DFT results

## Ge₂STe in Pm, (001) in-plane biaxial strain of -1.6%
DFT (PBE) results
lattice constant a: 4.281 Å
lattice constant b: 3.942 Å
lattice constant c: 5.975 Å
density: 5.037 g/cm³
mean distance to the nearest neighbour: 2.564 Å
shortest distance from Ge to its first shell of neighbours: 2.446 Å

## tantalum niobium carbide TaNbC₂ in P6̄m2, (0001) in-plane biaxial strain of -0.8%
PET-OMat-S (machine-learned potential) results
lowest optical phonon at the zone centre (negative if imaginary): 183.5 cm⁻¹

## copper metavanadate in P1̄
DFT (PBE) results
largest spin moment on one atom: 0.673 μB
measured: ordered moment = 0.7 μB (triclinic, for Cu, 0 K, powder neutron diffraction with NMR extrapolation)

## Hg₄TeSSe₂ in Pm
MACE-MPA-0 (machine-learned potential) results
lowest optical phonon at the zone centre (negative if imaginary): 14.13 cm⁻¹

## Ni₂GeSi in Pmm2, +3% axial strain along [100] at fixed cross-section
DFT (PBEsol) results
mean distance to the nearest neighbour: 2.325 Å
shortest distance from Ge to its first shell of neighbours: 2.371 Å
longest distance from Ge to its first shell of neighbours: 2.804 Å

## cesium gold sulfide Cs₄Au₆S₅ in P31m, uniaxial [0001] strain of +0.5%
DFT (PBEsol) results
calculated band gap: 2.2 eV

## RuIr in P-6m2, on the lattice of LiIr
DFT (PBEsol) results
resistivity times mean free path, ρλ (along c): 3.723 10⁻¹⁶ Ω m²

## ZrWSiN in R3m, pressurized to 15 GPa
DFT-LDA results
density of states within about 0.2 eV of the Fermi level: 0.571 states/eV per atom
mean Fermi velocity: 3.865 10⁵ m/s

## RhCo₇ intermetallic in C2/m, +2% axial strain along [001] at fixed cross-section
DFT (PBEsol) results
calculated band gap: 0.0 eV

## sodium manganese chloride Na₂MnCl₄ in Pbam, uniaxial [001] strain of +3%
DFT (PBE) results
net magnetic moment: 0.7 μB per atom

## tantalum pentoxide in Pmmn
PET-OMat-S (machine-learned potential) results
lowest optical phonon at the zone centre (negative if imaginary): 22.26 cm⁻¹

## Ba2Cu3O4Cl2 in I4/mmm, +2.25% shear strain between [001] and [100]
r2SCAN meta-GGA results
density of states within about 0.4 eV of the Fermi level: 0.294 states/eV per atom
energy relative to the unstrained cell: 0.456 meV/atom
shear stress: 0.334 GPa

## barium magnesium silicide BaMg₄Si₃ in P4/mmm
DFT (PBE) results
lattice constant a: 4.626 Å
lattice constant c: 8.605 Å
density: 2.875 g/cm³
mean distance to the nearest neighbour: 2.778 Å
measured: a = 4.612 Å

## SrMnF4 in I4/mcm
r2SCAN+rVV10 results
net magnetic moment: 0.8 μB per atom

## Co₃Pt₂Cu₃Al₈ intermetallic in Pmm2, (001) in-plane biaxial strain of +2.4%
DFT (PBEsol) results
lattice constant a: 2.979 Å
lattice constant b: 6.053 Å
lattice constant c: 11.40 Å
density: 7.865 g/cm³
mean distance to the nearest neighbour: 2.526 Å
shortest distance from Pt to its first shell of neighbours: 2.605 Å

## Ta₃W₄Ag intermetallic in Pm, pressurized to 10 GPa
DFT (PBE) results
lattice constant a: 2.727 Å
lattice constant b: 4.587 Å
lattice constant c: 10.49 Å
density: 17.61 g/cm³
mean distance to the nearest neighbour: 2.717 Å
shortest distance from Ta to its first shell of neighbours: 2.727 Å

## AlB3As4 in Imm2
DFT-LDA results
formation energy: 0.5 eV per atom

## indium gallium phosphide In₂GaP₃ in Imm2
DFT (PBEsol) results
remark: without LO-TO splitting
highest zone-center phonon frequency: 361 cm⁻¹

## HfGeTi₂O₈ in Pmm2
rVV10 results
hole mass (harmonic mean over directions): 2.041 m_e

## Hg₂SSe in P4̄m2
r2SCAN+D3(BJ)-ATM results
remark: doubtful
elastic constant C44: 15.12 GPa
Poisson's ratio (Hill average): 0.406
longitudinal speed of sound in a polycrystal: 3.031 km/s
transverse speed of sound in a polycrystal: 1.204 km/s
elastic Debye temperature: 134.7 K

## Pb₃Si₃Sb₈ in Pm
r2SCAN meta-GGA results
remark: doubtful: it includes the strain energy of another functional's geometry
formation energy: 0.2 eV per atom

## indium scandium oxide InScO₃ in P6₃/mmc
DFT (PBE) results
mean electron effective mass: 0.30 electron masses

## olivine magnesium orthosilicate, uniaxial [100] strain of -4.5%
rigid-ion Morse (force field) results
energy relative to the unstrained cell: 10.33 meV/atom
uniaxial stress, positive in tension: -7.069 GPa

## sodium zinc germanide NaZn₂Ge₂ in I4/mmm, uniaxial [001] strain of +1%
PBE+D3(BJ) results
density of states within about 0.2 eV of the Fermi level: 0.192 states/eV per atom
energy relative to the unstrained cell: 0.484 meV/atom
uniaxial stress, positive in tension: 1.066 GPa

## fluorite cadmium fluoride in Fm3̄m, uniaxial [110] strain of -3%
vdW-DF-C09 results
energy relative to the unstrained cell: 2.356 meV/atom
uniaxial stress, positive in tension: -1.989 GPa

## Ti₅C₂N₃ in R3̄m, (0001) in-plane biaxial strain of -3%, no out-of-plane cell relaxation
DFT-LDA results
density of states within about 0.2 eV of the Fermi level: 0.291 states/eV per atom
energy relative to the unstrained cell: 42.38 meV/atom
mean in-plane stress, positive in tension: -26.05 GPa

## AlB₃N₂Sb₂ in P3m1
SevenNet-0 (machine-learned potential) results
volume: 13 Å³ per atom

## Sb₂O₂ClBr, 2D sheet
DFT (PBEsol) results
mean distance to the nearest neighbour: 2.498 Å
height between the outermost atoms: 5.576 Å
lattice constant a: 3.757 Å
lattice constant b: 7.506 Å
mean distance from the Sb site to its 4 nearest neighbours: 2.241 Å

## W₂Mo₂Se₅Te₃ in P3m1
PBE+D3(BJ) results
remark: doubtful: the gap is so narrow that the bands may be inverted
mean electron effective mass: 0.66 electron masses

## copper(I) chloride in Fm3̄m
GW (G0W0 from PBE) results
calculated band gap: 1.5 eV
measured: CuCl (F-43m): band gap = 3.31 eV

## L10 iron platinum
EAM (force field) results
remark: without LO-TO splitting
highest zone-center phonon frequency: 232 cm⁻¹

## NaBiF2Br2 in P4mm
HSE06 hybrid DFT results
calculated band gap: 2.4 eV